Computed values

crystal  system  expt.  functional  DOS near EF (about ±0.2 eV) [states/eV per atom]  ⟨vF⟩ [10⁵ m/s]  direction-averaged ωp [eV]  free-carrier plasma energy in the ab plane [eV]  free-carrier plasma energy in the c direction [eV]  mean ρ0 × λ over crystal directions [10⁻¹⁶ Ω m²]
Al  ε_biax = -1.5% in the (001) plane  unstrained Al (Fm-3m): plasma energy = 14.8 eV, plasma energy = 14.76 eV (Drude parameter), product of resistivity and mean free path = 7.6 10⁻¹⁶ Ω m² (single crystal, by Fuchs' model, residual resistivity against thickness)  DFT-r2SCAN  0.339  15.60  12.39  12.31  12.55  5.377